Simulation summary

| Compound | Space group | System | Method | Remark | Result | experiment |
|---|---|---|---|---|---|---|
| Sn2Re5ScC2 | I4/mmm | - | PET-OMat-S (machine-learned potential) | - | bulk modulus K 229 GPa | - |
| Ti2BiNaO6 | P4/mmm | - | PBEsol | - | atomic volume 11.5 Å³ per atom | - |
| GeZnSeTe | P-6m2 | - | rev-vdW-DF2 | - | atomic volume 30.4 Å³ per atom | - |
| CaHoPd2 | Fm-3m | - | PBE | not the ground state | theoretical bandgap energy 0.00 eV | - |
| In2SrBaO5 | Cc | - | SevenNet-0 (machine-learned potential) | - | Voigt–Reuss–Hill shear modulus 40.70 GPa; polycrystalline Young's modulus (Hill) 106.9 GPa | - |
| ordered CoPdGe0.5Si1.5 | Pm | - | LAK | - | density of electronic states g(E) within roughly 0.2 eV on either side of the Fermi level 0.263 states/eV per atom | - |
| NiCuSn8 | C222 | - | vdW-DF-cx | - | theoretical bandgap energy 0.00 eV | - |
| AlY3N4 | R-3m | - | HSE06 | - | theoretical smallest direct gap 2.229 eV | - |
| BiAuNi2 | Fm-3m | - | PBEsol | - | E_f 0.10 eV atom⁻¹ | - |
| SnSi11 | C222 | +0.75% biaxial strain parallel to (001) | PBEsol | doubtful | energy relative to the unstrained structure 1.359 meV/atom | - |
| rock-salt NbC | Fm-3m | -1.5% biaxial strain in the (111) plane | MACE-MPA-0 (machine-learned potential) | - | min. optical phonon freq. at Γ (imag. as negative) 448.2 cm-1 | - |
| vacancy-ordered double perovskite PtCs2Cl6 | Fm-3m | - | PBEsol | - | length of lattice vector a 10.21 Å; theoretical density 4.208 g cm⁻³; mean NN distance 2.611 Å | a = 10.215 Å (cubic), density = 4.197 g/cm³ |
| wurtzite AlSb | P6_3mc | - | PBE+D4 | - | atomic volume 29.1 Å³ per atom | AlSb (F-43m): volume = 28.86 Å³/atom (diffraction) |
| Y3Si6N11 | P4bm | -0.5% biaxial strain parallel to (001) | MACE-MPA-0 (machine-learned potential) | - | energy relative to the unstrained structure 0.684 meV/atom; avg. in-plane stress (+ = tension) -1.827 GPa | - |
| HfS3 | P21/m | +1.5% biaxial strain in the (001) plane | LDA | - | theoretical smallest direct gap 1.023 eV | HfS3 (monoclinic ZrSe3-type, P21/m): smallest direct gap = 2.3 eV (nanostructure, UV-vis-NIR absorption) |
| GaAlAsSb | R3m | +3% biaxial strain in the (0001) plane, other dimensions held | PBEsol | doubtful: the gap is so narrow that the bands may be inverted | electron effective mass m* 0.05 m0 | - |